First-principles data

HfThF8 (I-4m2)
functional: GGA-PBEsol
E_f: -3.9 eV/atom

Ga₂BP₃ (P3m1, #156)
functional: PET-OMat-S (machine-learned potential)
Voigt–Reuss–Hill shear modulus: 59.26 GPa
Young's modulus (Voigt–Reuss–Hill average): 146.9 GPa
stiffness matrix element C11: 168.4 GPa
stiffness matrix element C12: 50.78 GPa
stiffness matrix element C13: 48.21 GPa
stiffness matrix element C33: 221.0 GPa

Y₃Ru₂Au (P4/mmm, #123), -1.5% uniaxial strain along [100]
functional: GGA-PBEsol
atomic volume: 20 Å3/atom

CuPt2Zn (I-4m2)
functional: GGA-PBEsol
(ρλ)_avg over directions: 9.685 10⁻¹⁶ Ω m²
(ρλ)_ab: 10.71 10⁻¹⁶ Ω m²
product of resistivity and electron mean free path along the c direction: 8.134 10⁻¹⁶ Ω m²
Poisson's ratio (Voigt–Reuss–Hill average): 0.402
isotropic aggregate VP: 4.137 km s⁻¹
vt (polycrystal): 1.676 km s⁻¹

Rb₂CaCl₂I₂ (I4/mmm, #139), -1% biaxial strain in the (001) plane
functional: GLLB-SC
computed minimum direct band gap: 7.686 eV

Au₃Ag₂ (C2/m, #12), -2.4% biaxial strain in the (001) plane
functional: HSE06 hybrid DFT
density of states N(E) averaged over approximately EF ± 0.2 eV: 0.221 states/eV per atom
mean in-plane stress (negative in compression): -3.872 GPa

Sr₃AsFBr₂ (P4/mmm, #123)
functional: GGA-PBEsol
computed band gap: 1.4 eV

C2Si3Ge5 (R3m)
functional: GGA-PBEsol
Voigt–Reuss–Hill shear modulus: 57.72 GPa
Young's modulus (Voigt–Reuss–Hill average): 143.9 GPa
stiffness matrix element C11: 159.1 GPa
stiffness matrix element C12: 55.15 GPa
stiffness matrix element C13: 50.15 GPa
stiffness matrix element C33: 235.0 GPa

Fe2CoSn (F-43m)
functional: GGA-PBEsol
net magnetic moment μ: 1.3 μB per atom

Hf3VCN3 (I4mm)
functional: PET-OMat-S (machine-learned potential)
remark: not the ground state
E_f: -1.4 eV/atom

Cs2PbH4 (I4/mmm)
functional: revTPSS
harmonic mean of the directional hole effective masses: 0.062 mₑ

Ba2NiCd (R3m)
functional: HSE06 hybrid DFT
density of states N(E) averaged over approximately EF ± 0.2 eV: 0.646 states/eV per atom
average vF: 3.722 10⁵ m/s

beta-As2Te3 (R-3m), -0.8% biaxial strain in the (0001) plane
functional: rVV10
atomic volume: 29 Å3/atom
experiment: unstrained As2Te3 (C2/m): volume = 28.45 Å³/atom (diffraction)

CsNaPdH₂ (I4mm, #107), -0.75% biaxial strain in the (001) plane
functional: HSE06 hybrid DFT
computed band gap: 0.8 eV

Ta₂V₂CN₃ (Pmm2, #25)
functional: MACE-MPA-0 (machine-learned potential)
bulk modulus B0: 335 GPa

YPt₂Al (P6₃/mmc, #194)
functional: GGA-PBEsol
lowest optical-branch frequency at the BZ center (negative for an imaginary mode): 66.72 cm-1
phonon-limited basal-plane resistivity at 300 K: 15.62 μΩ-cm
e-ph resistivity at 300 K (I ∥ c): 22.01 μΩ-cm
electron-phonon coupling parameter: 0.326
electron MFP at 300 K: 8.938 nm

scandium vanadate (ScVO₄) (Cmcm, #63)
functional: PET-OMAD-S+D3(BJ) (machine-learned potential)
remark: without LO-TO splitting
highest-frequency Γ mode without LO–TO splitting: 928 cm-1
experiment: ScVO4 (I41/a): highest zone-centre phonon = 826.1 cm⁻¹ (powder, Raman)

Ca4NiPt3Ga2 (Cm)
functional: GGA-PBEsol
E_f: -0.8 eV/atom

MgNi3S4 (P-43m), +3% shear strain between [001] and [110]
functional: GGA-PBEsol
computed band gap: 0.0 eV

NbTiC₂ (Pmmn, #59)
functional: PET-OMAD-S (machine-learned potential)
bulk modulus B0: 254 GPa

Cd₄HgS₄Te (Imm2, #44)
functional: HSE06 hybrid DFT
lowest optical-branch frequency at the BZ center (negative for an imaginary mode): 29.93 cm-1

Al₃As₂P (P3m1, #156)
functional: PET-OMat-S+D3(BJ) (machine-learned potential)
bulk modulus B0: 77 GPa

Ti₂ZrS₄Se₂ (P3m1, #156), +1% biaxial strain in the (0001) plane
functional: r2SCAN+D3(BJ)
lowest optical-branch frequency at the BZ center (negative for an imaginary mode): 25.66 cm-1

Li₂MgHgBi₂ (P4̄m2, #115)
functional: SOGGA
stiffness matrix element C44: 15.50 GPa
Poisson's ratio (Voigt–Reuss–Hill average): 0.320
isotropic aggregate VP: 2.816 km s⁻¹
vt (polycrystal): 1.449 km s⁻¹
Debye temperature derived from elastic moduli: 163.4 K